Computed values

ZnSrP in C2/m
functional: r²SCAN
softest optical mode frequency at q = 0 (negative if unstable): 98.60 1/cm

ordered VS1.25Te0.75 in P3m1
functional: rVV10
cell volume per atom: 21.3 Å^3/atom

AgAuZr2 in Pmm2
functional: r²SCAN
electron-phonon coupling strength λ: 0.738
conduction-electron mean free path at room temperature: 2.786 nm

InNa2Gd3S6 in C2/m
functional: v2-sregTM
net magnetization: 1.75 μB/atom

GeSi2 in P3m1
functional: r²SCAN
remark: without LO-TO splitting
highest optical phonon frequency at Γ: 497 1/cm

GaIn4PAs4 in R3m, biaxial ε∥ = +1.5%, (0001) plane
functional: GGA-PBEsol
remark: without LO-TO splitting
highest optical phonon frequency at Γ: 334 1/cm

Ga2InAlO4F4 in Amm2
functional: GGA-PBEsol
B0: 122 GPa

Zn2Mg2SeTe3 in P-4m2
functional: HSE06
ρ: 4.484 g/cm3
mean NN distance: 2.656 Å
a: 4.362 Å
lattice parameter c: 12.48 Å
average distance from the Mg site to its 4 nearest neighbors: 2.769 Å

RhKTe2 in R-3m
functional: PET-OMat-S (machine-learned potential)
B0: 40 GPa

Sn2Rh in I4/mcm, biaxial ε∥ = +2%, (110) plane
functional: MACE-MPA-0 (machine-learned potential)
cell volume per atom: 20.7 Å^3/atom
experimental value: unstrained Sn2Rh (I4/mcm): volume = 19.25 Å³/atom (diffraction)

VSe2 in R-3m
functional: r2SCAN+D3(BJ)
calculated Eg: 0.00 eV

Ga4WHf in F-43m
functional: r²SCAN
electronic density of states near the Fermi level (within about 0.2 eV): 0.637 states/eV per atom

Ru2ZrSi in Fm-3m
functional: LDA
cell volume per atom: 14.2 Å^3/atom

Mn3Rh in Pm-3m, +0.75% biaxial strain in the (001) plane
functional: PBEsol+DMFT
maximum PM-phase persistent d-shell moment: 1.532 μB
max. instantaneous d moment: 2.541 μB
quasiparticle mass enhancement: 3.224

Al2Zr in P6/mmm, uniaxial strain ε = -4.5% along [1-100]
functional: AM05
remark: without LO-TO splitting
highest optical phonon frequency at Γ: 458 1/cm

GaIn2 in C2/m
functional: GGA-PBEsol
average distance from the Ga site to its 12 nearest neighbors: 3.190 Å

Ag3Na3Sb2 in R-3m, uniaxial strain ε = +2% along [0001]
functional: LDA
cell volume per atom: 24.1 Å^3/atom

Cu4Zr2Se3S3 in Cm, -4.5% biaxial strain in the (001) plane
functional: vdW-DF3-opt1
remark: doubtful: the gap is so narrow that the bands may be crossed or inverted
calculated lowest direct band-gap energy E_dir: 0.235 eV

beta-MoB in Cmcm, +2.4% biaxial strain in the (100) plane
functional: r²SCAN
electronic density of states near the Fermi level (within about 0.2 eV): 0.447 states/eV per atom
average vF: 6.000 10⁵ m/s
elastic strain energy: 22.61 meV atom⁻¹
average of the two in-plane principal stresses (tension taken as positive): 14.17 GPa

Zn6HfO8 in Fm-3m
functional: HSE06
C44: 81.94 GPa
Hill-averaged Poisson ratio: 0.325
longitudinal wave speed cL in a polycrystal: 5.677 km s⁻¹
aggregate shear-wave velocity VS: 2.890 km s⁻¹
Debye temperature ΘD from the average sound velocity: 436.6 K

ZrTiTe4 in P2/m, +2.4% biaxial strain in the (100) plane, other dimensions held
functional: r2SCAN+rVV10
electronic density of states near the Fermi level (within about 0.2 eV): 0.318 states/eV per atom

Al2Hf in P6/mmm
functional: TM
electronic density of states near the Fermi level (within about 0.2 eV): 0.422 states/eV per atom
average vF: 6.340 10⁵ m/s

AlRu5W2 in Amm2
functional: r²SCAN
cell volume per atom: 14.1 Å^3/atom

Al2Pd in Fm-3m
functional: HSE06
remark: without LO-TO splitting
highest optical phonon frequency at Γ: 278 1/cm

Sr2ZnO2ClBr in I4mm
functional: MS1
calculated Eg: 1.87 eV

InZrLu2 in P4/mmm
functional: GGA-PBEsol
Debye temperature ΘD from the average sound velocity: 240.5 K

Hf2GeS4Se2 in Cm
functional: r2SCAN+D3(BJ)
electron effective mass: 0.67 m_e

PtWTi2 in Fm-3m
functional: PET-OMat-S (machine-learned potential)
longitudinal wave speed cL in a polycrystal: 4.982 km s⁻¹
aggregate shear-wave velocity VS: 2.637 km s⁻¹
Debye temperature ΘD from the average sound velocity: 350.8 K

Nb2SrPb3O9 in P-3m1
functional: SG4
remark: without LO-TO splitting
highest optical phonon frequency at Γ: 847 1/cm

Sr6SiGeO2 in Imm2, at 1.5 GPa
functional: rev-vdW-DF2
remark: doubtful: the cell isn't fully relaxed
cell volume per atom: 25.2 Å^3/atom

ordered Mo0.25W0.75 in Immm, in the TaW3 lattice
functional: SevenNet-l3i5 (machine-learned potential)
softest optical mode frequency at q = 0 (negative if unstable): 102.3 1/cm

Co2Fe3 in C2/m
functional: GGA-PBEsol
B0: 217 GPa